DFT results

| Crystal | Symmetry | Case | Theory | Remark | Result | expt. |
|---|---|---|---|---|---|---|
| HfTiSi2O8 | I-4m2 | - | r2SCAN | - | lowest optical phonon at the zone centre (negative if imaginary) 139.7 cm⁻¹; mean lattice thermal conductivity at 300 K 9.889 W/(m K); lattice thermal conductivity across the c axis at 300 K 10.11 W/(m K); lattice thermal conductivity along the c axis at 300 K 9.450 W/(m K); mean lattice thermal conductivity at 300 K with a single isotope of each element 9.940 W/(m K) | - |
| MgZnSe2 | R3m, no. 160 | - | PET-OMat-S (machine-learned potential) | - | lowest optical phonon at the zone centre (negative if imaginary) 53.16 cm⁻¹; mean lattice thermal conductivity at 300 K 11.36 W/(m K); lattice thermal conductivity across the c axis at 300 K 11.71 W/(m K); lattice thermal conductivity along the c axis at 300 K 10.65 W/(m K); mean lattice thermal conductivity at 300 K with a single isotope of each element 11.98 W/(m K) | - |
| alpha-silicon nitride | - | +3% (11-20) biaxial strain | r2SCAN | - | lowest optical phonon at the zone centre (negative if imaginary) 209.3 cm⁻¹; mean electronic relative permittivity 4.089; long-wavelength refractive index (mean over directions) 2.022 | unstrained Si3N4 (P63/m): electronic permittivity = 4; unstrained Si3N4 (α, P31c): refractive index = 2.1 (single crystal) |
| VMn3Ge2C2 | P3m1, no. 156 | - | SevenNet-l3i5 (machine-learned potential) | - | lowest optical phonon at the zone centre (negative if imaginary) 70.23 cm⁻¹ | - |
| CoNi3Pd2 | P3m1, no. 156 | in the CoNi3Cu2 lattice | r2SCAN | - | lowest optical phonon at the zone centre (negative if imaginary) 66.60 cm⁻¹ | - |
| Sr2MgAlIn2 | Cm, no. 8 | [010] axis strained uniaxially by +1.5% | PBEsol | - | lowest optical phonon at the zone centre (negative if imaginary) 65.79 cm⁻¹ | - |
| Mg2CdZnTe4 | P-4m2, no. 115 | +3% (110) biaxial strain | LDA+U | - | lowest optical phonon at the zone centre (negative if imaginary) 32.12 cm⁻¹ | - |
| 2H-tin disulfide | - | - | rev-vdW-DF2 | - | lowest optical phonon at the zone centre (negative if imaginary) 194.2 cm⁻¹ | - |
| NbNi3 | Pm-3m, no. 221 | - | MACE-MPA-0 (machine-learned potential) | - | lowest optical phonon at the zone centre (negative if imaginary) 127.7 cm⁻¹ | - |
| SrNiLiGa | R3m, no. 160 | - | MACE-MPA-0 (machine-learned potential) | - | lowest optical phonon at the zone centre (negative if imaginary) 69.49 cm⁻¹ | - |
| MgSnBr6 | R-3, no. 148 | -1.5% (0001) biaxial strain | PBEsol | - | lowest optical phonon at the zone centre (negative if imaginary) 47.18 cm⁻¹ | - |
| Ni2PdIn | P4/mmm, no. 123 | - | HSE12s | doubtful | lowest optical phonon at the zone centre (negative if imaginary) 110.1 cm⁻¹ | - |
| NiInAs | P4/nmm, no. 129 | - | SevenNet-l3i5 (machine-learned potential) | - | lowest optical phonon at the zone centre (negative if imaginary) -64.16 cm⁻¹ | - |
| hexagonal Pd2Ge | P-62m | -3% biaxial strain in the (0001) plane, other dimensions held | PBEsol | - | lowest optical phonon at the zone centre (negative if imaginary) 78.96 cm⁻¹ | - |
| Zr3RuCd2 | P4/mmm, no. 123 | in the Ti3RuCd2 lattice | PBEsol | - | lowest optical phonon at the zone centre (negative if imaginary) 82.63 cm⁻¹ | - |
| MgCd4Te5 | I-4m2, no. 119 | -3% (001) biaxial strain, out-of-plane dimension fixed | PBEsol | - | lowest optical phonon at the zone centre (negative if imaginary) 24.62 cm⁻¹ | - |